The (112) surface of Pt2Si (I4/mmm) was studied in r2SCAN+rVV10, where its WF equals 5.3 eV. When Pt2Si (I4/mmm) is measured, the work function is 5.17 eV (photoemission in ultrahigh vacuum).
Within r²SCAN, tetragonal HfVAs (I4/mmm) is found to have a formation energy from the elements of -0.9 eV per atom.
Within HSE, orthorhombic Ag2SO4 (Fddd) is found to have a computed lowest direct bandgap of 3.30 eV.
Within VASP (LDA), 30 nm of Ge with 4×10²⁰ cm⁻³ P on 1×10¹⁷ cm⁻³ Ga, after 10 s at 800 °C is found to have an electrically active surface concentration of 7.38 10¹⁹ cm⁻³.